DFT results

Calculations on triclinic Fe3Br6Cl2 (P1, No. 1) with r2SCAN yield a net moment of 0.5 μB per atom. With r2SCAN, we obtain for triclinic Hg5Ga2Ge2Se11 (P1, No. 1) a net moment of 0.0 μB per atom. Calculations on cubic cobalt diselenide with PBE yield a largest atomic moment of 0.82 μB, a magnetisation of 0.21 T, a size of the spin polarisation at Fermi level of 27 % and a lead of parallel spins over the best other order of 14 meV per magnetic atom. With r²SCAN+rVV10, we obtain for LuBiCl6 (Amm2) a bulk modulus of 31 GPa, a shear modulus of 16 GPa and a Young's modulus of 41 GPa. Calculations on CrN (P21/m) with r2SCAN yield a computed band gap of 0.0 eV. Calculations on hexagonal YNi4B (P6/mmm, No. 191) with PBEsol yield an energy of formation of -0.5 eV per atom. Calculations on hexagonal Ta3ReS6 (P6_3/mcm, No. 193) with r2SCAN yield a volume of 17 Å³ per atom. Calculations on tetragonal KThTa2N5 (P4/mmm, No. 123) with r2SCAN yield a volume of 14 Å³ per atom. With r2SCAN, we obtain for hexagonal caesium hexafluoroantimonate (P6_322, No. 182) a net moment of 0.0 μB per atom. With HSE06, we obtain for tetragonal boric oxide (I-42d, No. 122) an energy of formation of -2.5 eV per atom. Measurements on B2O3 (hexagonal, P3121) find a formation enthalpy of -1272 kJ/mol. Calculations on orthorhombic diarsenic trioxide (P2_12_12_1, No. 19) with PET-MAD, harmonic (on a structure that the potential relaxed and DFT didn't) yield a lowest optical phonon at Γ (negative if imaginary) by a learned potential of 20 cm⁻¹, a highest phonon at Γ without the LO shift by a learned potential of 803 cm⁻¹, a lowest phonon among the waves that double the cell (negative if imaginary) by a learned potential of 14 cm⁻¹ and a top of the phonon spectrum by a learned potential of 806 cm⁻¹. Experimentally, As2O3 (P21/c) has a highest zone-centre phonon of 814 cm⁻¹ (Raman). Calculations on monoclinic IrGeBi3Br2 (Cm, No. 8) with PBE yield a density of 7.26 g/cm³, an energy above competing phases of 81 meV/atom and a cohesive energy of 3.36 eV/atom. With r2SCAN, we obtain for tetragonal Mn2Fe2PdZn (P4/nmm, No. 129) an energy of formation of -0.2 eV per atom. Calculations on monoclinic CuFe2O2F4 (P2_1/c, No. 14) with HSE06 yield a band gap by HSE06 of 3.50 eV. With r²SCAN+U+rVV10, we obtain for orthorhombic manganese dichloride (Pnnm, No. 58) a largest altermagnetic splitting of 0.39 eV, a mean altermagnetic splitting of 0.089 eV and a lead of the best altermagnetic order over the best other of 14.5 meV per magnetic atom. Calculations on triclinic ordered Cd0.5Zn0.5VO3 (P-1, No. 2) with r2SCAN yield a computed band gap of 1.0 eV. Calculations on RuCl2F2 (P21/c) with r²SCAN+rVV10 yield a volume of 18 Å³ per atom. With PBE+U linear response, Monte Carlo, we obtain for CsCu2F7 (P4/mmm) (transition: Néel) a Néel temperature by linear response of 642 K. Calculations on orthorhombic CuZnO2 (Pmma, No. 51) with r2SCAN yield a computed band gap of 0.8 eV. Calculations on trigonal MgCdMnTe3 (P3m1, No. 156) with r2SCAN yield a net moment of 0.0 μB per atom. Calculations on monoclinic Na2Fe3O4N (P2_1, No. 4) with r2SCAN yield a largest atomic moment of 3.46 μB, a magnetisation of 0.00 T and a lead of parallel spins over the best other order of -539.4 meV per magnetic atom. With PBE0, we obtain for trigonal Tl2TiF6 (P-3m1, No. 164) an energy of formation of -2.9 eV per atom. Calculations on SrPa2O6 (I4/mmm) with HSE06 yield a computed least direct gap of 3.75 eV. Calculations on rhombohedral Sr7Fe2O10 (R-3m, No. 166) with r2SCAN yield a volume of 16 Å³ per atom.